When the CdMg4S5 (11-20) surface (R3m) (t_film = 6.1 Å) is calculated with PBE, the ionization potential (IP) is 6.03 eV.
We ran LDA on the AlScN2 (11-20) surface (R3m) (t_film = 4.8 Å) and found that its ionization potential (IP) is 4.46 eV.
When a free-standing 2D crystal of CdI2-type hafnium disulphide (N = 3 layers) is calculated with PBEsol, the ionization potential (IP) is 6.30 eV.
When a sheet of SnGeSSe3 (Pm) (1 layer) is calculated with HSE06 (remark: doubtful), the ionization potential (IP) is 6.28 eV.
As measured, SnSe (orthorhombic (GeS-type, Pnma)) has an ionisation energy of 4.92 eV ((100) face, XPS secondary cut-off). When a sheet of α-SnSe (Pnma) (1 layer) is calculated with HSE06@PBE, the ionization potential (IP) is 4.56 eV.
When a (010) slab of sinoite (disilicon dinitride oxide) (t_film = 8.2 Å) is calculated with HSE06@PBE, the ionization potential (IP) is 7.44 eV.
We ran HSE06@PBE on the AlIn2N3 (010) surface (Imm2) (t_film = 15.2 Å) and found that its ionization potential (IP) is 5.90 eV.
When a free-standing 2D crystal of Ga2SeS (R3m) (N = 2 layers) is calculated with PBEsol+D3(BJ) (remark: doubtful), the ionization potential (IP) is 5.45 eV.